Calculated properties

* WO3 (tungsten trioxide) (P-42_1m), under uniaxial strain of -1.6% in the [001] direction: LAK (remark: doubtful) average electron effective mass 0.43 m₀; vs measured: unstrained WO3 (P21/c): electron mass = 0.9 m_e (298 K, approximate value)
* TiNb2Si2 (P4/mbm), -0.75% (001) biaxial strain: SCAN+rVV10 density of states N(E) averaged over approximately EF ± 0.2 eV 0.258 states/eV per atom
* Sc3TaCo4 (P4/mmm), +2% biaxial (001) strain at constant perpendicular cell length: OFR2 density of states N(E) averaged over approximately EF ± 0.2 eV 0.949 states/eV per atom
* Ca2LuRuO6 (P4/mmm): r²SCAN net spin moment 0.27 Bohr magnetons per atom
* HgGeSe (P3m1): rev-vdW-DF2 min. optical phonon freq. at Γ (imag. as negative) 55.24 cm-1, spectral reflectance at 589 nm 50.13 %, index of refraction n for 589 nm light 4.654, extinction coefficient k at 589 nm 2.315, index of refraction n for 193 nm light 0.709, extinction coefficient k at 193 nm 1.782
* MnCu4In (F-43m), parallel spins: GGA-PBEsol density of states N(E) averaged over approximately EF ± 0.4 eV 0.365 states/eV per atom, spin polarisation near the Fermi level 7.76 %, max. atomic spin moment ms 3.799 Bohr magnetons; vs measured: MnCu4In (P63mc): ordered moment = 4.5 μB (for Mn, at 22 K, by neutron diffraction)
* TiBrI2 (Ama2), under uniaxial strain of +1% in the [010] direction: r²SCAN+D3(BJ) length of lattice vector a 6.503 Å, unit cell dimension b 7.101 Å, unit cell dimension c 11.98 Å, theoretical density 4.580 g cm⁻³, mean nearest-neighbour (NN) spacing 2.688 Å, shortest I–neighbor distance in the first coordination shell 2.782 Å
* NbO2 (niobium dioxide) (Fmm2): HSE06+D3(BJ) density of states N(E) averaged over approximately EF ± 0.2 eV 0.317 states/eV per atom, Fermi velocity averaged over the Fermi surface 3.904 10⁵ m/s
* TiMo2TaSi4 (Pmm2), -2.4% (100) biaxial strain: GGA-PBEsol (remark: doubtful) density of states N(E) averaged over approximately EF ± 0.2 eV 0.445 states/eV per atom, strain energy 15.50 meV atom⁻¹
* CdMn3Se2Te2 (R3m): HSE (remark: not the ground state; doubtful) computed band gap Eg 0.91 eV
* PbTaNbO6 (P-1), ordered, space group P-1, 33% unlike pairs: r²SCAN ΔHf -2.70 eV/atom
* Rb2LiI3Br6 (C2/m): PBEsol+D3(BJ) (remark: doubtful: it relaxed to a cell whose proportions differ from the given one's by over 8%) average electron effective mass 0.73 m₀